Calculated properties

AgAlSTe [C2], C2 order | PBEsol | energy of formation: -0.48 eV/atom
tetragonal Sr2FeTaO6 [P4/mmm, No. 123], +3% isotropic strain within the (001) plane | rev-vdW-DF2+U | net moment: 0.50 μB/atom
cubic TmMg3 [Pm-3m, No. 221] | PBEsol | energy of formation: -0.03 eV/atom
triclinic C26H16 [P-1, No. 2], under 1.5 GPa | r2SCAN+D3(BJ) | volume: 8.1 Å³/atom; vs expt.: C26H16 (P-1) at ambient pressure: volume = 9.36 Å³/atom (123 K, diffraction)
RuGe [P6/mmm] | PBEsol | density of states within about 0.2 eV of the Fermi level: 1.295 states/eV per atom | shear modulus (Hill average): 34.82 GPa | Young's modulus (Hill average): 98.37 GPa | elastic constant C11: 232.7 GPa | elastic constant C12: 221.8 GPa | elastic constant C13: 116.6 GPa
Ti4NbW3Cu4 [P-1], at 5 GPa | r2SCAN | lattice constant a: 6.272 Å | lattice constant b: 6.275 Å | lattice constant c: 9.323 Å | density: 10.47 g/cm³ | mean distance to the nearest neighbour: 2.616 Å | shortest distance from Nb to its first shell of neighbours: 2.702 Å
CsCl-type scandium antimonide | LAK | energy of formation: -0.50 eV/atom; vs expt.: ScSb (Fm-3m): formation enthalpy = -224 kJ/mol, or -1.161 eV/atom (298 K, direct synthesis calorimetry)
CV2 [P-3m1], +2.4% uniaxial strain along [0001] | r2SCAN | mean transverse strain: -0.391 %
BeZn5S4Te2 [P3m1] | PET-MAD-S 1.6 (machine-learned potential) | lowest optical phonon at the zone centre (negative if imaginary): 35.72 cm⁻¹
Hf4CrC2N3 [I4mm], on the lattice of Ti4CrC2N3 | PBEsol | density of states within about 0.2 eV of the Fermi level: 0.378 states/eV per atom | spin polarisation near the Fermi level: 13.20 % | largest spin moment on one atom: 0.802 μB
monoclinic Pt3PdGe4 [Pm, No. 6] | r2SCAN | density: 12.46 g/cm³ | mean distance to the nearest neighbour: 2.486 Å | lattice constant a: 5.772 Å | lattice constant b: 3.681 Å | lattice constant c: 6.163 Å | β of the conventional cell: 90.09 °
LiAgIn2Se4 [I-4], +2% biaxial strain in the (100) plane | PBEsol | calculated smallest direct gap: 0.653 eV